DFT results

scheelite-type BaWO4 (space group I41/a) by revPBE => calculated energy gap 4.7 eV
Si3C (space group R3m), B_{C}, 6.25% B doping by PBEsol => density of states within about 0.4 eV of the Fermi energy 0.206 states/eV per atom
α-LiH2N (space group I-4), neutral Li vacancy (4-fold site), 32-atom cell by PBEsol => total spin moment m_s of the cell 1 μ_B, maximum site-projected spin moment 0.057 μ_B
MgVCrO4 (space group Imma), neutral Mg vacancy, 28-atom cell by PBEsol => total spin moment m_s of the cell 6.001 μ_B, maximum site-projected spin moment 2.673 μ_B
CrAlTi3N5 (space group Cm) by TPSS (remark: doubtful: it includes the strain energy of another functional's geometry) => formation energy per atom -1.4 eV per atom
1T-PtSe2 by PBE+D3(BJ) => volume 20 A^3/atom; vs experiment: volume 20.18 Å³/atom (diffraction)
AlIn2AsSb2 (space group P3m1), Mg_{In} (next to 1 As and 3 Sb), (0001) biaxial strain ε_∥ = +2% (ordered-cell indexing), 1 of 8 sublattice sites by PBEsol => substitutional energy 0.1 eV
alpha-PbO2-type SnO2 (space group Pbcn), (001) surface plane, slab thickness = 10.6 Å by PW91 => E_vac − E_CBM 6.9 eV; vs experiment: SnO2 (P42/mnm): electron affinity 4.5 eV
Sb2S3 (space group C2/m) by PBE+D3(BJ) => length of lattice vector a 14.02 angstrom, cell length b 3.796 angstrom, cell length c 9.000 angstrom, mass density 4.735 g/cm^3, mean nearest-neighbour (NN) spacing 2.514 angstrom, lattice angle β of the conventional cell 95.62 degrees; vs experiment: Sb2S3 (Pnma): density 4.562 g/cm³
WGeSi (space group I4mm) by rev-vdW-DF2 (remark: doubtful: it includes the strain energy of another functional's geometry) => formation energy per atom -0.1 eV per atom
PbSiGe2 (space group P1), neutral Va_{Ge} (site 3 of 4), 32-atom supercell, referenced to the pure elements by PET-OMAD-S (machine-learned potential) => defect formation energy 1.2 eV
NbS2 (space group P63/mmc), Bi substituting for Nb, 1 in 8 by PBE (remark: doubtful: it includes the strain energy of another functional's geometry) => substitutional energy 4.3 eV